compound & space group & functional & cell volume per atom [A^3/atom] & expt. \\
\hline
AuSr$_{2}$P & R3m & PBEsol+D3(BJ) & 29.1 & - \\
Zn3P2O8 & P-1 & PBEsol+U & 11.2 & Zn3P2O8 (C2/c): volume 12.80 Å³/atom (diffraction) \\
MnP-type RhAs & - & SevenNet-l3i5 (machine-learned potential) & 16.0 & volume 15.09 Å³/atom (diffraction) \\
Al2GeSe & Pmmm & TM & 18.2 & - \\